DFT results

Q: What does PET-OMAD-S+D3(BJ) (machine-learned potential) give for Ba2Sr2SnGeS8 in Pm?
A: The volume is 25.3 Å³ per atom.

Q: What does CAM-B3LYP give for Tl2LiAgBr2Cl2 in Pmm2 (at the lattice parameters of Cs2LiAgBr2Cl2)?
A: The theoretical smallest direct gap is 6.655 eV and the median energy of the optical transitions is 10.48 eV.

Q: What does HSE06 hybrid DFT give for Mo2IrAg2Pt3 in Pmm2 (-2% [001] uniaxial strain)?
A: The density of states within about 0.2 eV of the Fermi level is 0.673 states/eV per atom, the energy relative to the unstrained cell is 4.933 meV/atom and the uniaxial stress, positive in tension is -5.130 GPa.

Q: What does DFT-LDA give for stannite Cu2ZnSiS4 in I-42m (+1.6% biaxial strain in the (110) plane)?
A: The onset of strong absorption (10 per μm) is 2.502 eV, the reflectance at 589 nm is 28.20 %, the refractive index at 589 nm is 3.243, the extinction coefficient at 589 nm is 0.255, the refractive index at 193 nm is 2.487 and the extinction coefficient at 193 nm is 2.016.

Q: What does HSE06 hybrid DFT give for RhRu5 in Cmmm?
A: The elastic Debye temperature is 597.2 K.

Q: What does SevenNet-l3i5 (machine-learned potential) give for BaCu2O2 in I41/amd (+3% [001] uniaxial strain)?
A: The energy relative to the unstrained cell is 4.108 meV/atom and the uniaxial stress, positive in tension is 2.553 GPa.

Q: What does DFT (PBEsol) give for Sr3V2O8 in R-3m (remark: doubtful)?
A: The hole mass (harmonic mean over directions) is 2.016 m_e.

Task: estimate the DFT (PBEsol) result for CaC2 in I4/mmm (remark: without LO-TO splitting).
Answer: top optical phonon 1862 cm⁻¹
In experiments on CaC2 (I4/mmm), the highest zone-centre phonon is 1858 cm⁻¹ (Raman).

Q: What does HSE06+D3 give for MoSe2 in P-6m2 (4 GPa)?
A: The theoretical smallest direct gap is 2.083 eV and the hole mass (harmonic mean over directions) is 0.854 m_e.
As measured, MoSe2 (2H, P63/mmc) at ambient pressure has a smallest direct gap of 1.6 eV. As measured, MoSe2 (phase not stated) has a hole mass of 0.67 m_e (monolayer, spin-resolved, lighter of two spin-split valence bands).

Task: estimate the r2SCAN meta-GGA result for FePd6Sb in P4/mmm (biaxially strained by +3% in the (001) plane).
Answer: net moment 0.58 μB per atom

Task: estimate the SCAN result for Cs2AgRhCl6 in Fm-3m.
Answer: mean electron mass 0.44 electron masses

Task: estimate the DFT (PBEsol) result for PdNi2Cd in P4/mmm.
Answer: density 10.33 g/cm³, mean distance to the nearest neighbour 2.662 Å, lattice constant a 3.814 Å, lattice constant c 3.713 Å and mean distance from the Cd site to its 12 nearest neighbours 2.673 Å

Task: estimate the HSE06 hybrid DFT result for MnBeSeTe in P3m1 (on the lattice of ZnBeSeTe).
Answer: theoretical band gap 0.90 eV

Task: estimate the r2SCAN meta-GGA result for Ge3Sn4 in R3c.
Answer: energy of formation 0.25 eV per atom

Q: What does DFT (PBEsol) give for Cd3Zn2Se4Te in Imm2 (remark: without LO-TO splitting)?
A: The top optical phonon is 215 cm⁻¹.

Q: What does DFT (PBEsol) give for MnPt2Ni5 in Cmmm (at the lattice parameters of MnFe2Ni5)?
A: The mean distance to the nearest neighbour is 2.477 Å and the mean distance from the Pt site to its 12 nearest neighbours is 2.481 Å.

Task: estimate the HSE06+D3 result for PICl6 in P-421m (2 GPa).
Answer: theoretical band gap 3.58 eV

Q: What does PET-MAD-S 1.6+D3(BJ) (machine-learned potential) give for BaGe7P10 in P1?
A: The lowest optical phonon at the zone centre (negative if imaginary) is 54.26 cm⁻¹.

Q: What does AM05 give for WPd3Rh5 in Imm2?
A: The theoretical band gap is 0.00 eV.

Task: estimate the MS-B86bl result for BaAg2As2 in I4/mmm.
Answer: volume 23.4 Å³ per atom
Measurements on it find a volume of 23.02 Å³/atom (295 K, diffraction).

Q: What does r2SCAN meta-GGA give for C7H5N3S6 in P-1 (remark: doubtful)?
A: The mean electron mass is 2.09 electron masses.

Task: estimate the DFT (PBEsol) result for CrMn2Pt in Fm-3m (remark: doubtful).
Answer: theoretical band gap 0.00 eV

Q: What does HSE06 hybrid DFT give for TiNb5Ga2C2 in Amm2?
A: The theoretical band gap is 0.00 eV.

Task: estimate the rev-vdW-DF2 result for AuCN in P6mm.
Answer: theoretical smallest direct gap 1.320 eV